formula, symmetry, system, method, remark, result, experimental value
ThGe2, No. 63, -, DFT (r2SCAN), -, formation energy from the elements -0.7 eV atom⁻¹, -
SnCuSbTe3, No. 160, no spin, r2SCAN+rVV10, -, ρ_calc 6.48 g/cm3; cohesive energy per atom 3.11 eV atom⁻¹, -
FeNbGe, No. 46, no spin, r2SCAN+rVV10, -, ρ_calc 8.82 g/cm3; cohesive energy per atom 5.45 eV atom⁻¹; total density of states (TDOS) at E_F 0.688 per eV per atom, -
Zn4MgSe5, No. 156, -, hybrid DFT (HSE06), -, computed bandgap 2.6 eV, -
BiThTe, P4/nmm, -, r2SCAN+rVV10, -, V/N 31 A^3/atom, -
Pb3Tb14Se24, C2, -, r2SCAN+rVV10, 4f moments left out, magnetic moment 0.0 μB per atom, -
Tb2SeS, R-3m, -, linear response in r2SCAN, -, electron-phonon coupling strength 0.41, -
Al14Sr12O33, No. 1, -, r2SCAN0, -, V/N 16 A^3/atom, -
InNi2Tb2, No. 65, -, r2SCAN with the coupling to phonons, -, "γ (r2SCAN, with SOC correction if any) 8.19 mJ/(mol K²)", -
rock salt MgSe, No. 225, -, HSEsol, -, magnetic moment 0.0 μB per atom, -
GeTe2, No. 122, -, HSE06+D3, -, magnetic moment 0.0 μB per atom, -
MgCN2, No. 166, -, Boltzmann equation in the hybrid HSE06, -, "fractional contribution of the wave-like channel to κ_ph at T = 300 K (BTE, HSE06 force constants) 1.19 %; HSE06 Boltzmann-transport lattice thermal conductivity anisotropy (highest/lowest direction) at 300 K 1.31; phonon thermal conductivity κ_ph at 300 K in the direction of poorest heat conduction, calculated with HSE06 19.8 W/mK; average phonon linewidth-to-frequency ratio at 300 K from the Boltzmann transport equation with HSE06 1.18 %; direction-averaged lattice thermal conductivity κ_lat at 300 K from the HSE06 phonon BTE 21.82 W/mK", -
(001) TiMnMgS4 surface, No. 74, -, DFT (r2SCAN), -, work function Φ 6.5 eV, -
In4HgTe3, No. 121, -, r2SCAN+rVV10, -, formation energy from the elements -0.2 eV atom⁻¹, -
Sn2CaSb2, No. 63, -, r2SCAN+rVV10, -, V/N 30 A^3/atom, -
(101) ZnSrSe2 surface, No. 31, -, r2SCAN+rVV10, -, surface energy σ 0.6 J/m^2, -
Dy2Ni3Ga5, Ibam, (001) surface, DFT (r2SCAN), -, surface energy σ 1.5 J/m^2, -
alpha-NaSbS2, -, -, r2SCAN+rVV10, -, G 17 GPa; Young's modulus 43 GPa, -
CoSrSi, No. 129, -, DFT (PBEsol), -, electrical resistivity of a square nanowire 8 nm wide at 300 K 28.9 μΩ-cm, -
In4Rh2Sc5, No. 55, -, DFT (r2SCAN), -, magnetic moment 0.0 μB per atom, -
Bi4Te5S, Cm, -, Boltzmann equation in r2SCAN+rVV10, -, "coherence fraction κ_C/(κ_P + κ_C) at 300 K from r2SCAN BTE calculations 11.85 %; max/min LTC anisotropy at 300 K (DFT-r2SCAN + BTE) 3.17; r2SCAN BTE phonon thermal conductivity κ_ph in the direction of poorest heat conduction at 300 K 0.45 W/mK; mean relative phonon linewidth at 300 K (BTE, r2SCAN) 3.57 %; average κ_L at 300 K (BTE, r2SCAN) 1.06 W/mK", -
RuO3, P6322, -, DFT (r2SCAN), -, formation energy from the elements -0.8 eV atom⁻¹, -
γ-MoBi2O6, -, -, DFT (r2SCAN), -, ρ_calc 8.07 g/cm3; ΔE vs. competing phases -18 meV atom⁻¹; cohesive energy per atom 4.77 eV atom⁻¹, "density = 8.25 g/cm³ (γ, X-ray density, X-ray diffraction)"
hexagonal GeO2, -, -, hybrid DFT (HSE06), -, formation energy from the elements -1.7 eV atom⁻¹, "formation enthalpy = -550 kJ/mol (298 K, thermochemical tables)"
Y2Ra2O5, No. 55, -, DFT (r2SCAN), -, formation energy from the elements -3.3 eV atom⁻¹, -
lithium niobite (NbLiO2), -, -, hybrid DFT (HSE06), without LO-TO splitting, highest-frequency Γ mode without LO–TO splitting 734 1/cm, -
Cu2NiO4, C2/c, -, r2SCAN+U, -, ρ_calc 6.11 g/cm3; ΔE vs. competing phases 143 meV atom⁻¹, -
Ag2HgSiTe2Se2, C2, -, r2SCAN+rVV10, -, computed bandgap 0.6 eV, -
Ca3BN3, No. 123, temperature: 300, "Boltzmann equation in PET-MAD, on a structure that the potential relaxed and DFT didn't", -, "average phonon thermal conductivity at 300 K from Boltzmann transport with an ML potential 10.10 W/mK; κ_ph at 300 K along the most thermally conductive direction, from the BTE using a machine learning potential (MLP) 12.61 W/mK; Boltzmann-transport lattice thermal conductivity κ_l along the poorest-conducting direction at 300 K from a machine-learned force field 5.09 W/mK; MLIP-based Boltzmann-transport lattice thermal conductivity anisotropy (highest/lowest direction) at 300 K 2.48; average isotopically pure lattice thermal conductivity at 300 K (BTE, machine-learning potential) 10.37 W/mK; mode-averaged relative phonon linewidth ⟨Γ/ω⟩ (MLFF + BTE, 300 K) 1.67 %", -
Ba2SiTe4, P21/m, -, hybrid DFT (HSE06), -, computed bandgap 1.8 eV, -
Te5O4F22, I41/a, -, hybrid DFT (HSE06), -, computed minimum direct energy gap 5.38 eV, -
Na2KP, No. 59, -, r2SCAN+rVV10, -, magnetic moment 0.0 μB per atom, -